* Cs2GeF6 (space group Fm-3m), (331) surface: r2SCAN γ_surf 0.16 J/m2
* Na2ZnSe2 (space group Ibam): r²SCAN+rVV10 lattice thermal conductivity κ_a at room temperature from r2SCAN BTE calculations 1.54 W/m-K, BTE-calculated b-direction phonon thermal conductivity κ_ph at room temperature in r2SCAN 1.04 W/m-K, κ_L,c(300 K) from DFT (r2SCAN) + phonon BTE 1.34 W/m-K, phonon mean free path at which the normalized cumulative κ_L reaches 0.5 (BTE with r2SCAN, T = 300 K) 16.6 nm, isotopically pure average lattice thermal conductivity at room temperature (r2SCAN, BTE) 1.31 W/m-K, four-phonon scattering fraction for heat-carrying modes at room temperature from the Boltzmann transport equation with r2SCAN 15.2 %
* Al2Ca5Sb6 (space group Pbam), temperature: 300: Boltzmann equation in the hybrid HSE06 average κ_L at room temperature (HSE06, BTE) 1.57 W/m-K, HSE06-BTE phonon thermal conductivity at room temperature, minimised over all directions 1.10 W/m-K, ratio of maximum to minimum directional lattice thermal conductivity at room temperature from the Boltzmann transport equation with HSE06 2.20, avg. phonon linewidth/frequency (300 K, BTE, HSE06) 1.99 %, HSE06 BTE fraction of phonon thermal conductivity arising from intermode tunneling at room temperature 10.70 %; vs experiment: thermal conductivity 1.5 W/(m K) (polycrystal, 305 K, less the electrons' part)
* ThNiAg (space group P-62m): r2SCAN crystal density 11.02 g/cm^3, E_hull (compound itself excluded from the hull) 72 meV per atom, E_coh per atom 4.75 eV/atom, DOS at E_F 0.56 per eV per atom
* CaGeSe2 (space group R-3m): r²SCAN+rVV10 crystal density 4.63 g/cm^3, E_hull (compound itself excluded from the hull) 111 meV per atom, E_coh per atom 4.09 eV/atom
* AuZr3S (space group Cmcm): Boltzmann equation in r²SCAN proportion of κ_L due to wave-like phonon tunnelling at room temperature (Boltzmann equation, r2SCAN) 5.15 %, mean relative phonon linewidth at room temperature (BTE, r2SCAN) 1.81 %
* CaZnTeS (space group R3m): r²SCAN+rVV10 lattice thermal conductivity κ_a at room temperature from r2SCAN BTE calculations 3.96 W/m-K, BTE-calculated b-direction phonon thermal conductivity κ_ph at room temperature in r2SCAN 3.96 W/m-K, κ_L,c(300 K) from DFT (r2SCAN) + phonon BTE 1.34 W/m-K, phonon mean free path at which the normalized cumulative κ_L reaches 0.5 (BTE with r2SCAN, T = 300 K) 15.6 nm, isotopically pure average lattice thermal conductivity at room temperature (r2SCAN, BTE) 3.12 W/m-K, four-phonon scattering fraction for heat-carrying modes at room temperature from the Boltzmann transport equation with r2SCAN 15.5 %
* Cu3TaTe2Se2 (space group Cmm2): HSE06 net magnetization 0.00 Bohr magnetons per atom
* GaAlP2 (space group P-4m2): HSE06 mean atomic volume 20.4 Å^3/atom
* Ga2ZnGeN4 (space group Pmn2_1): r2SCAN crystal density 6.10 g/cm^3, E_hull (compound itself excluded from the hull) -1 meV per atom, E_coh per atom 4.27 eV/atom
* Sn2HgAs2 (space group R-3m): r²SCAN+rVV10 bandwidth of hyperbolic dispersion 0.00 eV, chroma in the L*a*b* color space 9, CIELAB lightness 82, redness (a*) -6, CIELAB yellow-blue coordinate b* -6, minimum principal-axis plasma energy ħω_p,min 4.73 eV
* K2Si2S5 (space group C2/c): r²SCAN+rVV10 ε_s 7.0